Crystal; Space group; Case; Method; Remark; Result; measured
chromium dibromide (CrBr2); No. 136; (001) facet, thickness t = 5.6 Å; HISS; -; largest atomic spin magnetic moment 3.849 Bohr magnetons; -
monoclinic WO3; P21/c; Cd substituting for W (site 2 of 2), 1 in 8; r2SCAN; -; largest atomic spin magnetic moment 1.208 Bohr magnetons; -
ordered Rb0.75K0.25H; No. 221; Vac_K[0], 32-site supercell; r2SCAN+D3(BJ)-ATM; -; largest atomic spin magnetic moment 0.084 Bohr magnetons; -
Ba2IrCuO6; I4/m; -; r2SCAN; not the ground state; largest atomic spin magnetic moment 1.291 Bohr magnetons; -
YSc3Al2N6; P2/m; neutral Al vacancy, 24-atom cell; r2SCAN; -; largest atomic spin magnetic moment 0.508 Bohr magnetons; -
K3CrH6; Fm-3m; -; BLYP; -; largest atomic spin magnetic moment 2.618 Bohr magnetons; -
NaLiCuF6 (sodium lithium copper fluoride); No. 149; (11-20) facet, thickness t = 5.0 Å; HSE06; -; largest atomic spin magnetic moment 0.562 Bohr magnetons; -
ErSCl; No. 59; -; HSE03; -; largest atomic spin magnetic moment 2.989 Bohr magnetons; -
manganese disulphide (MnS2); -; nanosheet; mBEEF; -; largest atomic spin magnetic moment 3.196 Bohr magnetons; -
ilmenite cadmium metastannate; No. 148; Rh_Sn, 1 of 8 replaced; r2SCAN+D3(BJ)-ATM; doubtful: the run may have ended in a false, metastable or unconverged electronic or spin state; largest atomic spin magnetic moment 0.545 Bohr magnetons; -
CsGdTe4 (cesium gadolinium telluride); No. 125; (100) facet, thickness t = 13.5 Å; PBEsol; -; largest atomic spin magnetic moment 6.986 Bohr magnetons; -
AgCuF3 (silver copper fluoride); No. 62; (100) facet, thickness t = 11.1 Å; HSE06; -; largest atomic spin magnetic moment 0.851 Bohr magnetons; -
Mg15PTe16; No. 160; -; PBEsol; -; largest atomic spin magnetic moment 0.433 Bohr magnetons; -
MnCs2F2Cl4; No. 139; (100) facet, thickness t = 3.4 Å; PBEsol; -; largest atomic spin magnetic moment 2.521 Bohr magnetons; -
FeRb2Se2O6; No. 166; -; PBEsol+SOC; -; "largest atomic spin magnetic moment 3.575 Bohr magnetons; largest orbital moment magnitude on any atom 0.142 Bohr magnetons"; -
BaReF6 (barium rhenium fluoride); No. 166; (11-20) facet, thickness t = 3.7 Å; PBEsol+SOC; -; "largest atomic spin magnetic moment 2.341 Bohr magnetons; largest orbital moment magnitude on any atom 0.163 Bohr magnetons"; -
InNbO3; -; neutral Nb vacancy in a sheet, 30-atom cell; r2SCAN; doubtful: differences from other cells or methods may come from unequal k-meshes, smearings or other settings; largest atomic spin magnetic moment 0.160 Bohr magnetons; -
Y6CoBr10 (yttrium cobalt bromide); No. 2; (001) facet, thickness t = 8.4 Å; optB88-vdW; -; largest atomic spin magnetic moment 0.159 Bohr magnetons; -
Ba2RuO2Se2; C2/m; (010) surface, 8.0 Å film; r2SCAN+D3(BJ)-ATM; -; largest atomic spin magnetic moment 1.284 Bohr magnetons; -
SrB2MnO6; No. 148; -; SCAN+rVV10; -; largest atomic spin magnetic moment 2.759 Bohr magnetons; -
LaMnGe (lanthanum manganese germanide); No. 129; -; HSE06; -; largest atomic spin magnetic moment 3.964 Bohr magnetons; ordered moment = 3.58 μB (for Mn, 2 K, neutron powder diffraction)
SrCuF4 (strontium copper fluoride); No. 140; -; r2SCAN+D3(BJ); -; largest atomic spin magnetic moment 0.774 Bohr magnetons; -
KBaVF6; P3m1; -; WC; -; largest atomic spin magnetic moment 1.797 Bohr magnetons; -
BaTi2AlO6 (barium titanium aluminum oxide); No. 8; -; r2SCAN; -; largest atomic spin magnetic moment 0.643 Bohr magnetons; -